- Na2YAgIBr5 in P1, no. 1: HSE bulk modulus 12 GPa
- ZnCd3Te4 in Amm2, no. 38: GGA-PBEsol volume 33 Å³ per atom
- Bi3AsSe6 in R3m, +2% biaxial strain in the (0001) plane, other dimensions held: HISS theoretical band gap 0.7 eV
- trilithium tantalate (Li3TaO4) in I-42m, no. 121: GGA-PBEsol static permittivity 6
- GePb2Si2C4Sn in P1, +0.5% uniaxial strain along [001]: OFR2 theoretical smallest direct gap 0.455 eV
- Ga3AlAs2Sb2 in R3m, no. 160: r²SCAN energy of formation -0.3 eV per atom
- BaAg2Si2 in I4/mmm: HSE lowest optical phonon at the zone centre (negative if imaginary) 72.56 cm⁻¹
- In4GaAsBi4 in R3m: r²SCAN density of states within about 0.2 eV of the Fermi level 0.070 states/eV per atom
- gray arsenic, ε_[11-20] = -2%, uniaxial: HSE06+D3(BJ) theoretical band gap 0.0 eV [experimental value: unstrained As (Cmce): band gap 0.29 eV (quoted from a scanning tunnelling study)]
- ZrWSn2S8 in C2/m: GGA-PBEsol energy of formation -0.7 eV per atom
- Ni2Al3 in I4/mmm, no. 139: PET-OMat-S (machine-learned potential) energy of formation -0.5 eV per atom [experimental value: Ni2Al3 (P-3m1): formation enthalpy -67.5 kcal/mol (298 K)]
- SrWO4 in I41/a, on the lattice of BaWO4: r²SCAN static permittivity 13 [experimental value: unstrained SrWO4 (scheelite, I41/a): static permittivity 8.1 (ceramic, microwave frequency)]
- B4PAs2Sb in Pmm2, no. 25, +1% (100) biaxial strain: SCAN+rVV10 energy relative to the unstrained cell 2.905 meV/atom, mean in-plane stress, positive in tension 3.477 GPa
- ZrAuIn in P63/mmc, no. 194: GGA-PBEsol resistivity times mean free path, ρλ (in the basal plane) 20.25 10⁻¹⁶ Ω m², resistivity times mean free path, ρλ (along c) 24.14 10⁻¹⁶ Ω m², Poisson's ratio (Hill average) 0.369, longitudinal speed of sound in a polycrystal 3.937 km/s, transverse speed of sound in a polycrystal 1.795 km/s, elastic Debye temperature 222.1 K
- spinel copper(II) gallate: SOGGA energy of formation -1.5 eV per atom [experimental value: formation enthalpy -1228 kJ/mol (298 K)]
- La4Sc2O9 in P-3m1: r2SCAN+D3(BJ)-ATM mean electron mass 1.90 electron masses
- Sr2PdCu in R3m, no. 160, -3% (11-20) biaxial strain: GGA-PBEsol density of states within about 0.2 eV of the Fermi level 0.637 states/eV per atom, mean Fermi velocity 4.557 10⁵ m/s, energy relative to the unstrained cell 8.265 meV/atom, mean in-plane stress, positive in tension -1.466 GPa
- InGaAl3N5 in R3m, no. 160, -1.5% (0001) biaxial strain: r²SCAN lowest optical phonon at the zone centre (negative if imaginary) 75.15 cm⁻¹, mean lattice thermal conductivity at 300 K 93.29 W/(m K), lattice thermal conductivity across the c axis at 300 K 122.6 W/(m K), mean lattice thermal conductivity at 300 K with a single isotope of each element 96.35 W/(m K)
- RbZnInBr6 in P312, no. 149: PET-OMAD-S (machine-learned potential) lowest optical phonon at the zone centre (negative if imaginary) 41.13 cm⁻¹
- TaPt8 in I4/mmm, no. 139, +1.6% strain along [100], no Poisson relaxation: EAM (force field) (remark: without LO-TO splitting) top optical phonon 140 cm⁻¹
- Ga4TiO8 in C2/m, no. 12: HSE volume 11 Å³ per atom
- MoPd3 in P63/mmc, no. 194: SOGGA11 elastic constant C33 338.8 GPa, elastic constant C44 58.72 GPa, highest zone-centre vibration of the computed cell 217.2 cm⁻¹, Poisson's ratio (Hill average) 0.328, longitudinal speed of sound in a polycrystal 5.113 km/s, transverse speed of sound in a polycrystal 2.586 km/s
- SnSe2 in P21: GGA-PBEsol theoretical band gap 0.9 eV [experimental value: SnSe2 (P-3m1): band gap 1.02 eV]
- HgAsP in Cm, no. 8: HSE06+D3(BJ) theoretical band gap 0.8 eV